Computed values

Crystal; Space group; Case; lab value; Functional; Result
CaCdSe₄Zn₂; No. 121; (0 0 1) slab; -; r²SCAN+rVV10; E_surf 0.60 J/m2
CsCuO; No. 63; -; -; r²SCAN, of the electrons alone, at long wavelengths; "linear birefringence 0.530; n 1.952"
Hf4PdCu; P4/mmm; -; -; DFT-r2SCAN; B0 135 GPa
AlGd₂Ni₂; No. 71; -; -; Meep, on r²SCAN; "dense-line contrast of the mask 94.5 %; mask's best-focus shift between two pitches 9.9 nm"
Fe₃Zn₅; No. 123; -; -; DFT-r2SCAN; "maximum local moment m_max 2.83 Bohr magnetons; spontaneous magnetization 0.89 T; abs(P(EF)) 52 %; E(lowest non-FM order) − E(FM) 5 meV per magnetic atom"
CoMn₆Ru; No. 65; (0 2 1) slab; -; DFT-r2SCAN; E_surf 2.07 J/m2
ordered CuAlTe₁.₅S₀.₅; No. 5; -; -; DFT-r2SCAN; V/N 24.9 Å³/atom
Mg₃SSe₂; No. 164; -; -; DFT-r2SCAN; V/N 19.5 Å³/atom
AlCa₂NbO₆; No. 14; -; -; DFT-r2SCAN; "phononic thermal conductivity κph parallel to the crystallographic a axis at room temperature from the BTE at the r2SCAN level 6.60 W/(m·K); b-axis lattice thermal conductivity at room temperature from the Boltzmann transport equation with r2SCAN 6.33 W/(m·K); phonon thermal conductivity along the c axis at room temperature from r2SCAN Boltzmann transport calculations 6.63 W/(m·K); cutoff MFP giving half of the total lattice thermal conductivity at room temperature by the BTE with the r2SCAN meta-GGA 34.1 nm; direction-averaged phonon thermal conductivity of the isotopically pure crystal at room temperature from the Boltzmann transport equation with r2SCAN 6.66 W/(m·K); four-phonon scattering rate of heat-carrying phonons normalized to their total rate at room temperature (Boltzmann equation, r2SCAN functional) 6.8 %"
BaSrCoN2; C2/m; -; -; DFT-r2SCAN; "maximum local moment m_max 1.61 Bohr magnetons; spontaneous magnetization 0.00 T; E(lowest non-FM order) − E(FM) -163 meV per magnetic atom"
Cu₂MgS₂Se₂Si; No. 31; -; -; r²SCAN+rVV10; "mass density 4.17 g/cc; formation energy with respect to competing phases 33 meV/atom; E_coh per atom 4.03 eV/atom"
AgHg2InS4; Cm; -; -; DFT-r2SCAN; ΔEf -0.37 eV/atom
defect chalcopyrite In₂Te₄Zn; -; -; thermal conductivity = 2.1 W/(m K) (300 K); DFT-r2SCAN; "phononic thermal conductivity κph parallel to the crystallographic a axis at room temperature from the BTE at the r2SCAN level 3.60 W/(m·K); b-axis lattice thermal conductivity at room temperature from the Boltzmann transport equation with r2SCAN 3.60 W/(m·K); phonon thermal conductivity along the c axis at room temperature from r2SCAN Boltzmann transport calculations 3.66 W/(m·K); cutoff MFP giving half of the total lattice thermal conductivity at room temperature by the BTE with the r2SCAN meta-GGA 79.3 nm; direction-averaged phonon thermal conductivity of the isotopically pure crystal at room temperature from the Boltzmann transport equation with r2SCAN 3.66 W/(m·K); four-phonon scattering rate of heat-carrying phonons normalized to their total rate at room temperature (Boltzmann equation, r2SCAN functional) 10.0 %"
Hf₃LiSe₆; No. 164; -; -; r²SCAN+rVV10; magnetic moment 0.00 μB per atom
Ni₂Sb₂Sr; No. 139; (1 0 5) slab, no spin; -; DFT-r2SCAN; workfunction 3.36 eV
C₅Hf₆N; No. 12; -; -; DFT-r2SCAN; magnetic moment 0.00 μB per atom